DFT results

Compound & Symmetry & System & Method & Remark & Average volume per atom [Å3/atom] & lab value \\
\hline
Sc$_2$GaN$_3$ & P3m1, No. 156 & ordering with P3m1 symmetry, 17% of pairs unlike & DFT (r2SCAN) & - & 13.4 & - \\
AlPS$_4$ & P$\bar{4}$2c, No. 112 & ε$_{biax}$ = +1% in the (001) plane & PET-MAD-S 1.6+D3(BJ) (machine-learned potential) & - & 24.4 & unstrained AlPS4 (P222): volume 23.99 Å³/atom (diffraction) \\
VWN$_2$ & P4/mmm, No. 123 & - & SevenNet-l3i5 (machine-learned potential) & - & 9.6 & - \\
Co3NiSi8 & Cmmm & - & GFN1-xTB (tight binding) & - & 13.9 & - \\
BeCdSi2P4 & I-4 & at 8 GPa & PET-OMat-S (machine-learned potential) & - & 17.7 & - \\
ordered Ta$_{0.4}$Nb$_{0.6}$C & Immm, No. 71 & - & DFT-PBEsol & - & 11.0 & - \\
GaAlNP & Pmm2, No. 25 & ε$_{biax}$ = +2% in the (001) plane & DFT-PBE & - & 16.0 & - \\
TaCuCoAl & P4mm, No. 99 & - & DFT-PBEsol & - & 13.0 & - \\
Ca$_2$Pb & Fm$\bar{3}$m, No. 225 & - & DFT-PBE & - & 38.1 & - \\
CaNi2Se4 & Fd-3m & - & DFT-PBE & - & 22.7 & - \\
K$_3$TaNb$_2$O$_9$ & Cm, No. 8 & ε$_{biax}$ = +2% in the (001) plane & SevenNet-0 (machine-learned potential) & - & 13.8 & - \\
double perovskite Cs$_2$CuBiCl$_6$ & - & P = 4 GPa & PBE+D3 & - & 27.0 & - \\
Ag$_5$NiSn$_2$ & Pm, No. 6 & ε$_{biax}$ = +3.6% in the (100) plane & DFT-PBEsol & - & 17.7 & - \\
NiPt$_3$Pd$_2$Au$_2$ & Fmm2, No. 42 & - & MACE-MPA-0 (machine-learned potential) & - & 15.7 & - \\
Al2Ga2P3As & Pm & - & PET-OMAD-S (machine-learned potential) & - & 20.9 & - \\
ordered InP$_{0.5}$As$_{0.5}$ & R3m, No. 160 & - & DFT-PBE & - & 28.0 & - \\
HfZr$_2$TiO$_8$ & I$\bar{4}$, No. 82 & - & MACE-MPA-0 (machine-learned potential) & - & 11.4 & - \\
orthorhombic LaScO3 & Pnma & -1.5% uniaxial strain along [001] & PET-OMat-S (machine-learned potential) & - & 13.5 & unstrained LaScO3 (Pnma): volume 13.31 Å³/atom (diffraction) \\
AgIn$_2$ & R3m, No. 160 & uniaxial strain ε = +1.5% along [11$\bar{2}$0] & DFT-PBE & doubtful: the cells may differ in a second way, such as a distortion that only some of them made, so their differences needn't come from the stated change & 24.0 & unstrained AgIn2 (I4/mcm): volume 22.17 Å³/atom (diffraction) \\
Mg$_3$Sn$_2$O$_5$ & Immm, No. 71 & - & DFT-PBE & - & 13.4 & - \\
In$_3$Na$_5$O$_4$ & C2/m, No. 12 & - & vdW-DF-cx & - & 17.7 & - \\
Ge$_5$Sn & P2/m, No. 10 & ε$_{biax}$ = +1.2% in the (001) plane & GFN1-xTB (tight binding) & - & 25.8 & - \\
Pb$_2$GeS$_3$ & P$\bar{3}$m1, No. 164 & ε$_{biax}$ = -2.4% in the (0001) plane & DFT-PBEsol & - & 22.7 & - \\
TaIr$_3$O$_8$ & Cmmm, No. 65 & uniaxial strain ε = -1.5% along [001] & DFT-PBE & - & 11.3 & - \\